Computed values

When Zr5MoN6 in C2/m is calculated with r2SCAN meta-GGA, the average volume per atom is 11.7 Å³ per atom.
We ran r2SCAN meta-GGA on Mn4WNb5 in P4/mmm and found that its average volume per atom is 14.8 Å³ per atom.
We ran r2SCAN+rVV10 on Th3P4-type Nd3Te4 and found that its average volume per atom is 30.6 Å³ per atom. When Nd3Te4 (I-43d) is measured, the volume is 29.95 Å³/atom (diffraction).
We ran r2SCAN meta-GGA on Ac4O2S3F2 in P-3m1 and found that its average volume per atom is 21.9 Å³ per atom.
We ran r2SCAN meta-GGA on Pt2Pd4La2B in I4/mmm and found that its average volume per atom is 17.5 Å³ per atom.
We ran r2SCAN+U on TiMnCaSrO6 in Pma2 and found that its average volume per atom is 11.2 Å³ per atom.
We ran r2SCAN meta-GGA on Ga2Zr3Hf in Fmm2 and found that its average volume per atom is 20.1 Å³ per atom.
We ran r2SCAN meta-GGA on Sn4In15Mg in P4/mmm and found that its average volume per atom is 26.2 Å³ per atom.
We ran r2SCAN+rVV10 on Ba2PdAuP2 in P-6m2 and found that its average volume per atom is 24.7 Å³ per atom.
We ran r2SCAN meta-GGA on TiNpLi2S4 in P2/m and found that its average volume per atom is 18.8 Å³ per atom.
We ran r2SCAN+U on CsMoS2O8 in P-3 and found that its average volume per atom is 15.9 Å³ per atom.
When Pt2Pd2Rh in R-3m is calculated with r2SCAN meta-GGA, the average volume per atom is 14.9 Å³ per atom.
When Sr2BiOsO6 in C2/m is calculated with r2SCAN meta-GGA, the average volume per atom is 14.5 Å³ per atom.
When CoSiB2O6 in R-3 is calculated with r2SCAN+U, the average volume per atom is 8.2 Å³ per atom.
We ran r2SCAN+rVV10 on RbUI6 in C2/m and found that its average volume per atom is 46.2 Å³ per atom.
We ran r2SCAN+U on V3O5F in Pc and found that its average volume per atom is 10.2 Å³ per atom.
When Fe2GdGe2 in I4/mmm is calculated with r2SCAN meta-GGA, the average volume per atom is 16.9 Å³ per atom.
We ran r2SCAN meta-GGA on Hf3Se in I-4 and found that its average volume per atom is 20.0 Å³ per atom.
We ran r2SCAN meta-GGA on Ir3Rh2Cr4 in C2/m and found that its average volume per atom is 13.7 Å³ per atom.
When ZnNdFrSe3 in Cmcm is calculated with r2SCAN+rVV10, the average volume per atom is 31.9 Å³ per atom.
When PtRhNiV in I-4m2 is calculated with r2SCAN meta-GGA, the average volume per atom is 13.1 Å³ per atom.
When CoTi10As5 in I422 is calculated with r2SCAN meta-GGA, the average volume per atom is 15.4 Å³ per atom.
We ran r2SCAN+rVV10 on MnSeS in R3m and found that its average volume per atom is 19.9 Å³ per atom.
When CdP6N12H4 in Cmce is calculated with r2SCAN meta-GGA, the average volume per atom is 10.0 Å³ per atom.